Simulation summary

According to SevenNet-l3i5 (machine-learned potential), Ru3Rh2 (space group C2/m) has a cell volume per atom of 14.0 Å³ per atom.
At the PBE+U level, Sr3ZrTi2O9 (space group P4/mmm) shows a cell volume per atom of 13.2 Å³ per atom.
At the PET-OMAD-S (machine-learned potential) level, YScInN3 (space group I4mm) ((100) biaxial strain, ε = +2%) shows a cell volume per atom of 13.1 Å³ per atom.
At the DFT-PBE level, ordered Ba0.25Sr0.75Pb (space group Cm) ((001) biaxial strain, ε = -0.5%) shows a cell volume per atom of 38.4 Å³ per atom.
In the lab, ZnAg (Pm-3m) shows a volume of 15.72 Å³/atom (diffraction). At the DFT-PBEsol level, B2 ZnAg shows a cell volume per atom of 15.1 Å³ per atom.
At the DFT-PBEsol level, Au4NiAgSn6 (space group P3m1) shows a cell volume per atom of 21.4 Å³ per atom.
According to DFT (r2SCAN), CdSnO3 (space group R32) has a cell volume per atom of 13.0 Å³ per atom.
According to PET-OMat-S (machine-learned potential), Ti3NiSi4 (space group Pm) has a cell volume per atom of 14.2 Å³ per atom.
Experimentally, SnO2 (P42/mnm) has a volume of 11.92 Å³/atom (diffraction). According to MACE-MPA-0 (machine-learned potential), SnO2 (space group P6222) has a cell volume per atom of 23.0 Å³ per atom.
According to PBE+U, CaVSi2O7 (space group Cmcm) has a cell volume per atom of 12.3 Å³ per atom.
At the PBE+D3 level, Cd5Zn3Te8 (space group Cm) shows a cell volume per atom of 32.7 Å³ per atom.
According to PBE+U, V2ReO6 (space group P42/mnm) has a cell volume per atom of 11.1 Å³ per atom.